Computed values

We ran PBE on VWCP (space group R3m) and found that its density of states within about 0.2 eV of the Fermi level is 0.518 states/eV per atom and its mean Fermi velocity is 3.462 10⁵ m/s.
When Lu (space group P63/mmc) is calculated with r2SCAN, the density of states within about 0.2 eV of the Fermi level is 1.647 states/eV per atom, the mean Fermi velocity is 3.089 10⁵ m/s, the Drude plasma energy (mean over directions) is 4.101 eV, the Drude plasma energy (in the basal plane) is 3.423 eV, the Drude plasma energy (along c) is 5.199 eV and the resistivity times mean free path, ρλ (mean over directions) is 10.13 10⁻¹⁶ Ω m².
We ran WC on Cs1 K2 P1 (space group Fm$\bar{3}$m) and found that its mean electron effective mass is 0.17 electron masses.
We ran MACE-MPA-0 (machine-learned potential) on alpha-NiS (uniaxially strained by -2.4% along [1$\bar{1}$00], zero transverse strain) and found that its energy relative to the unstrained cell is 4.330 meV/atom and its uniaxial stress, positive in tension is -4.419 GPa.
When Pt1 Ru2 (space group P$\bar{3}$m1) is calculated with PET-OMAD-S (machine-learned potential), the bulk modulus is 296 GPa.
We ran vdW-DF-C09 on C15 ZrMo2 (space group Fd-3m) (at 10 GPa) and found that its density of states within about 0.2 eV of the Fermi level is 0.529 states/eV per atom.
We ran r2SCAN on Heusler TiRu$_{2}$Al (lattice fixed to that of WRu$_{2}$Al) and found that its electron-phonon coupling constant λ is 0.538 and its electrons' mean free path at 300 K is 3.822 nm.
When CdCl2-type CdBr$_{2}$ (uniaxial strain ∥ [11$\bar{2}$0]: +4.5%) is calculated with LDA, the energy relative to the unstrained cell is 6.646 meV/atom and the uniaxial stress, positive in tension is 1.742 GPa.
When SnSiO4 (space group I41md) is calculated with PET-OMAD-S (machine-learned potential), the volume is 10.0 Å³ per atom.
We ran PBEsol on ordered InP$_{0.75}$Sb$_{0.25}$ (space group I$\bar{4}$2m) and found that its formation energy is -0.15 eV per atom.
When Cu1 Pt7 (space group Fm$\bar{3}$m) is calculated with r2SCAN (remark: doubtful), the electron-phonon coupling constant λ is 0.475.
We ran revPBE on rhombohedral GeTe (ε$_{biax}$ = -2% in the (0001) plane) and found that its hole mass (harmonic mean over directions) is 0.200 m_e. Experimentally, GeTe (R3m) has a hole mass of 0.3 m_e (2e+20 carriers per cm³, density-of-states).
We ran LDA on rock-salt BaSe (space group Fm-3m) and found that its volume is 34.2 Å³ per atom. Experiment gives it a volume of 35.94 Å³/atom (diffraction).
When Au1 Ge1 Li2 (space group F$\bar{4}$3m) is calculated with PBEsol (remark: without LO-TO splitting), the highest zone-center phonon frequency is 384 cm⁻¹.
We ran vdW-DF2 on N1 Na1 O1 Si1 (space group R3m) and found that its formation energy is -0.94 eV per atom.
We ran PBEsol on C1 N2 Zr3 (space group I4/mmm) and found that its volume is 12.1 Å³ per atom.